First-principles data

Compound & Space group & System & Method & Remark & Result & measured \\
\hline
Hf2Y2O7 & C2/m & - & HSE & - & lowest ω_opt(Γ) (< 0 if imaginary) 72.22 cm-1 & - \\
AcHgO6I & P312 & - & r2SCAN+rVV10 & - & theoretical direct gap E_g,dir 2.128 eV & - \\
RbNCO & R3m & - & HSE & - & average volume per atom 23 Å³/atom & - \\
Al2Ta2Ti & P4/mbm & - & mBEEF & - & average volume per atom 16 Å³/atom & - \\
SrGeP2O8 & C2/m & -0.5% uniaxial strain along [010] & MACE-MPA-0+D3(BJ) (machine-learned potential) & - & average volume per atom 12 Å³/atom & unstrained SrGeP2O8 (C2/c): volume 12.17 Å³/atom (293 K, diffraction) \\
HgAgSr2 & Amm2 & - & rev-vdW-DF2 & - & K_0 29 GPa & - \\
In4NiIr & P4/mmm & - & PET-OMat-S (machine-learned potential) & - & ΔE_f -0.2 eV per atom & - \\
InAgAu2Ni & P3m1 & - & PET-OMat-S (machine-learned potential) & without LO-TO splitting & top zone-centre optical mode 184 cm-1 & - \\
1T-SnSe2 & P-3m1 & +4.5% shear strain between [11-20] and [1-100] & LDA & - & lowest ω_opt(Γ) (< 0 if imaginary) 126.6 cm-1 & - \\
AcZn2PAs3N & Cm & - & r²SCAN & - & average volume per atom 21 Å³/atom & - \\
zinc-blende ZnS & F-43m & - & DD-PBE0 & - & theoretical E_g 3.4 eV & band gap 3.7 eV (zinc blende) \\
GaZnPdRh & P4mm & - & BEEF-vdW & - & D(E) averaged from about 0.2 eV below to about 0.2 eV above E_F 0.374 states/eV per atom; avg. Fermi velocity v_F 5.360 10⁵ m/s; free-carrier plasma energy averaged over all directions 5.094 eV; bare in-plane plasma frequency ω_p,ab 5.390 eV; ρ_0λ averaged over transport directions 13.78 10⁻¹⁶ Ω m²; ρλ perpendicular to the c-axis 11.92 10⁻¹⁶ Ω m² & - \\
InSb-I & - & - & HSE12s & - & theoretical E_g 0.3 eV & band gap 0.18 eV (cubic, 300 K) \\
MgGeN2 & P3m1 & - & LDA (VWN) & doubtful: the gap is so narrow that the bands may be inverted & direction-averaged hole mass m_h (harmonic mean) 0.415 m_e & - \\
HfZrN2O & I4mm & at 12 GPa & MS0 & - & average volume per atom 16 Å³/atom & - \\
In3GaP4 & P3m1 & - & r²SCAN & without LO-TO splitting & top zone-centre optical mode 362 cm-1 & - \\
NbLaSrBaO6 & Cm & - & r²SCAN & - & largest normal-mode wavenumber at the simulation cell's Brillouin-zone center 758.4 cm-1 & - \\
Ca2AuCuP2 & P-6m2 & +1% biaxial strain in the (10-10) plane & HSE & without LO-TO splitting & top zone-centre optical mode 283 cm-1 & - \\
CuCoEr & Imma & - & GGA-PBEsol & - & calculated density 10.78 g/cc; nearest-neighbor distance averaged over all atoms 2.632 Å; unit cell dimension a 4.962 Å; cell length b 4.989 Å; unit-cell edge length c 7.213 Å; average of the 6 shortest interatomic distances from the Cu site 2.506 Å & - \\
ZnPtAgSc & F-43m & - & PET-OMat-S (machine-learned potential) & - & ΔE_f -0.6 eV per atom & - \\
YCaAsS & R3m & - & LMBJ & - & m_e* 0.36 m_e & - \\
AuNi4Zr & F-43m & - & HISS & - & lowest ω_opt(Γ) (< 0 if imaginary) 129.6 cm-1 & - \\
RbPdO6Br & P312 & - & r²SCAN & - & calculated density 4.406 g/cc; nearest-neighbor distance averaged over all atoms 1.942 Å; unit cell dimension a 5.001 Å; unit-cell edge length c 6.400 Å; average of the 6 shortest interatomic distances from the Rb site 2.845 Å & - \\
Mo4W5 & I4/mmm & - & optPBE-vdW & - & D(E) averaged from about 0.2 eV below to about 0.2 eV above E_F 0.531 states/eV per atom & - \\
TiTa2C3 & Immm & on the lattice of HfTa2C3 & GGA-PBEsol & - & lowest ω_opt(Γ) (< 0 if imaginary) 122.1 cm-1 & - \\
MgSrBa & F-43m & - & GGA-PBEsol & - & θ_D from the mean sound velocity 103.0 K & - \\
ZnAuSr2 & R3m & - & HSE & - & lowest ω_opt(Γ) (< 0 if imaginary) 68.62 cm-1 & - \\
SrNi4O8 & R-3m & - & HSE & - & ΔE_f -1.3 eV per atom & - \\
GaIn4N2Sb3 & R3m & - & PET-OMat-S (machine-learned potential) & without LO-TO splitting & top zone-centre optical mode 491 cm-1 & - \\
chalcopyrite CuAlSe2 & I-42d & -2% biaxial strain in the (100) plane & r²SCAN & - & E_strain 4.981 meV atom⁻¹; mean biaxial stress (tension positive) -1.871 GPa & - \\
Pb2SnS2Te & P-3m1 & at 6 GPa & r2SCAN-L & doubtful: the gap is so narrow that the bands may be crossed or inverted & theoretical E_g 0.1 eV & - \\
BiPtBaO6 & P312 & -0.5% uniaxial strain along [11-20] & r²SCAN & without LO-TO splitting & top zone-centre optical mode 637 cm-1 & - \\